Calculated properties

compound; space group; system; observed; functional; volume [Å^3/atom]
monoclinic Ca6Se3O2; C2/m; -; -; vdW-DF2; 24.1
orthorhombic Na2ZnCl4 (sodium tetrachlorozincate); Cmmm; -; -; r²SCAN; 23.6
rhombohedral indium gallium aluminum phosphide (In3Ga2Al2P7); R3m; -; -; GGA-PBEsol; 22.4
cubic titanium dioxide; Fm-3m; -; TiO2 (P42/mnm): volume 10.41 Å³/atom (diffraction); LDA+U; 8.9
CaTiPd2; P4/mmm; -; -; r²SCAN; 18.6
orthorhombic magnesium zinc oxide (Mg3ZnO4); Pmmm; at 4 GPa; -; BLYP; 9.8
PdAu4In; P-1; -; -; HSEsol; 17.0
In; R-3m; -; In (I4/mmm): volume 25.49 Å³/atom (diffraction); GGA-PBEsol; 32.2
Ta3RuCd2; P4/mmm; -; -; PET-OMat-S (machine-learned potential); 18.2
hcp gold; P63/mmc; -; volume 17.77 Å³/atom (diffraction); BEEF-vdW; 18.7
orthorhombic Ba2Au2AsP; Amm2; -; -; r²SCAN; 26.7
Ta2V2CN; P3m1; -; -; r2SCAN+SOC; 12.2
hexagonal lanthanum palladium copper germanide (La2PdCuGe2); P-6m2; -; -; PET-OMat-S (machine-learned potential); 22.8
tetragonal calcium rhodium silicide (CaRhSi); P4/nmm; -; -; HSE; 19.6
tetragonal hafnium platinum aluminum antimonide (Hf2Pt2AlSb); I-42d; -; -; GGA-PBEsol; 20.2
orthorhombic intermetallic W2CoCu; Pmm2; -; -; r2SCAN+rVV10; 13.1
tetragonal lanthanum nickel tin germanide (LaNiSn2Ge); I4mm; -; -; r2SCAN+rVV10; 21.9
monoclinic Pb3Ge3S2Se2Te2; Cm; -; -; GGA-PBEsol; 26.4
rock salt yttrium nitride; -; ε_[001] = -3%, uniaxial; unstrained YN (Fm-3m): volume 14.50 Å³/atom (diffraction); TM; 14.3
orthorhombic intermetallic Ni5AuSn2; Amm2; -; -; MACE-MPA-0 (machine-learned potential); 13.9
rock-salt MgSe; Fm-3m; +1.5% biaxial strain in the (110) plane; -; GGA-PBEsol; 20.7
NiCuSn4; P4/mmm; -; -; TM; 20.5
tetragonal VAs (vanadium arsenide); I41md; -; -; optPBE-vdW; 15.5
B33 NiTi; Cmcm; ε_biax = -1.5% in the (001) plane; unstrained NiTi (P21/m): volume 13.64 Å³/atom (diffraction); TM; 13.2
monoclinic Ga8P3As4Sb; Pm; -; -; r²SCAN; 22.5
rhombohedral francium osmium fluoride (FrOsF6); R-3m; -; -; GGA-PBEsol; 19.7
trigonal Ga4As3Sb; P3m1; -; -; PBEsol+D3(BJ); 23.4
antiperovskite Mg3NAs; -; -; -; MS-B86bl; 15.2
Nb (niobium); -; ε_biax = +1% in the (001) plane; unstrained Nb (Im-3m): volume 17.98 Å³/atom (diffraction); EAM (force field); 18.3
orthorhombic InNbO4 (indium niobate); Pnc2; -; InNbO4 (P2/c): volume 11.96 Å³/atom (diffraction); mBEEF; 12.3
W; Pm-3n; -; volume 16.42 Å³/atom (diffraction); GFN1-xTB (tight binding); 17.7
orthorhombic indium aluminum phosphide (In5AlP6); Pmm2; -; -; r²SCAN; 24.8